{"formula": "ordered TiAsTe0.75Se0.25", "sg": "C2", "xc": "PET-MAD-S 1.6 (machine-learned potential)", "B0 [GPa]": 76}
{"formula": "Ba3MoO6", "sg": "C2/m", "case": "+2% biaxial strain in the (010) plane, other dimensions held", "xc": "DFT (LDA)", "theoretical band-gap energy [eV]": 1.87}
{"formula": "RhRuTi2", "sg": "Fm-3m", "xc": "DFT-r2SCAN", "B0 [GPa]": 217}
{"formula": "FeNiPt2", "sg": "P4/mmm", "xc": "SevenNet-l3i5 (machine-learned potential)", "lowest optical phonon frequency at Γ (imaginary shown as negative) [cm^-1]": 79.14}
{"formula": "CN2Ta2V4", "sg": "C2", "case": "on the lattice of Ta2Nb4CN2", "xc": "HSE12s", "mean density of states in a window of roughly ±0.2 eV centred on EF [states/eV per atom]": 0.376}
{"formula": "FMgNSr", "sg": "R3m", "xc": "PET-MAD-S 1.6 (machine-learned potential)", "remark": "doubtful: the cell is unstable against strain in DFT", "second-order elastic constant C11 [GPa]": 123.2, "second-order elastic constant C12 [GPa]": 25.81, "second-order elastic constant C13 [GPa]": -9.49, "second-order elastic constant C33 [GPa]": 13.24, "second-order elastic constant C44 [GPa]": -11.96}
{"formula": "Mo3C2", "sg": "C2/m", "xc": "DFT-r2SCAN", "density ρ [g cm⁻³]": 8.950, "mean NN distance [angstrom]": 2.118, "cell length a [angstrom]": 5.209, "cell parameter along the b axis [angstrom]": 9.004, "unit-cell parameter c [angstrom]": 5.238, "angle β between the conventional lattice vectors a and c [°]": 109.6}
{"formula": "4H-SZn", "xc": "DFT (LDA)", "theoretical band-gap energy [eV]": 2.41, "measured": "band gap 3.85 eV (4H)"}
{"formula": "Cu4SnGeS6", "sg": "Cm", "case": "+3% biaxial strain in the (100) plane", "xc": "DFT-r2SCAN", "lowest optical phonon frequency at Γ (imaginary shown as negative) [cm^-1]": 58.64}
{"formula": "GaSe", "sg": "C2/m", "xc": "PET-OMat-S+D3(BJ) (machine-learned potential)", "E_form [eV per atom]": -0.54, "measured": "GaSe (P-6m2): formation enthalpy -159 kJ/mol (298 K)"}
{"formula": "O2Rb2Zn", "sg": "Ibam", "case": "on the lattice of K2ZnO2", "xc": "DFT-PBEsol", "εs": 11.4}
{"formula": "InHF2", "sg": "C2/m", "xc": "DFT-r2SCAN", "maximum phonon frequency at Γ (simulation cell) [cm^-1]": 1216}
{"formula": "ordered Ta0.5Nb0.5Mo", "sg": "Pm", "xc": "DFT (LDA)", "mean density of states in a window of roughly ±0.2 eV centred on EF [states/eV per atom]": 0.613, "Fermi velocity averaged over the Fermi surface [10⁵ m/s]": 6.491}
{"formula": "Hf3MoRu2", "sg": "P4/mmm", "xc": "DFT-HSE06", "remark": "without LO-TO splitting", "highest optical phonon frequency at Γ [cm^-1]": 228}
{"formula": "Al7As2P3Sb2", "sg": "R3m", "xc": "GW (G0W0 from r²SCAN)", "theoretical band-gap energy [eV]": 1.02}
{"formula": "Hf2S4Se2Sn", "sg": "P-3m1", "case": "+3.6% shear strain between [0001] and [1-100]", "xc": "vdW-DF-cx", "energy difference ΔE with respect to the unstrained lattice [meV/atom]": 0.754, "shear component of the stress tensor [GPa]": 0.273}
{"formula": "ordered ScW0.5Mo0.5", "sg": "P4mm", "xc": "DFT-PBEsol", "ρ0λ averaged over transport directions [10⁻¹⁶ Ω m²]": 14.66, "ab-plane ρ × λ [10⁻¹⁶ Ω m²]": 12.32, "ρλ figure of merit for c-axis transport [10⁻¹⁶ Ω m²]": 23.70, "polycrystalline Poisson's ratio ν (Hill average)": 0.262, "polycrystalline longitudinal sound velocity [km/s]": 4.738, "vt (polycrystal) [km/s]": 2.692}
{"formula": "CdCu2GeSe2Te2", "sg": "Fmm2", "xc": "DFT-PBEsol", "mean density of states in a window of roughly ±0.4 eV centred on EF [states/eV per atom]": 0.148, "G_VRH [GPa]": 22.23, "modulus of elasticity (Hill average) [GPa]": 59.25, "maximum phonon frequency at Γ (simulation cell) [cm^-1]": 238.5, "polycrystalline Poisson's ratio ν (Hill average)": 0.333, "polycrystalline longitudinal sound velocity [km/s]": 3.853}
{"formula": "ordered K0.5Rb0.5BiS2", "sg": "C2", "xc": "DFT-HSE06", "remark": "without LO-TO splitting", "highest optical phonon frequency at Γ [cm^-1]": 307}
{"formula": "IrNaTe2", "sg": "P-3m1", "xc": "SG4", "remark": "without LO-TO splitting", "highest optical phonon frequency at Γ [cm^-1]": 189}
{"formula": "MgTe3Zn2", "sg": "P-3m1", "xc": "DFT-r2SCAN", "density ρ [g cm⁻³]": 6.073, "mean NN distance [angstrom]": 2.890, "cell length a [angstrom]": 4.096, "unit-cell parameter c [angstrom]": 10.12, "mean distance d_avg of the 6 nearest atoms from the Te site [angstrom]": 2.905}
{"formula": "CsNO2", "sg": "Imm2", "xc": "DFT-HSE06", "theoretical Eg (direct) [eV]": 4.615}
{"formula": "S2Se2Te2Zr3", "sg": "P3m1", "xc": "rVV10", "mean density of states in a window of roughly ±0.2 eV centred on EF [states/eV per atom]": 0.253, "G_VRH [GPa]": 19.62, "modulus of elasticity (Hill average) [GPa]": 49.14, "second-order elastic constant C11 [GPa]": 91.32, "second-order elastic constant C12 [GPa]": 21.36, "second-order elastic constant C13 [GPa]": 13.15}
{"formula": "AuCuSc2Te4", "sg": "I-42m", "xc": "DFT-HSE06", "mean atomic volume [Å³/atom]": 31.9}